Crystal; Symmetry; Case; Method; Remark; Result; experiment
theta-alumina; C2/m; (100) slab, 11.6-Å-thick slab; BLYP; doubtful: it includes the strain energy of another functional's geometry; surface energy γ 0.61 J/m2; Al2O3 (phase not stated): mean surface energy 0.905 J/m² (polycrystal)
luzonite Al0.25Ga0.75As; -; -; DFT (PBE); -; ΔE_mix vs. F-43m AlAs and F-43m GaAs 2.802 meV/atom; -
Pt; Fm-3m; -; SevenNet-0 (machine-learned potential); -; volume 15.8 Å3/atom; volume 15.09 Å³/atom (diffraction)
cesium silver bismuth bromide; Fm-3m; -; DFT (PBEsol); -; formation energy from the elements -1.26 eV per atom; -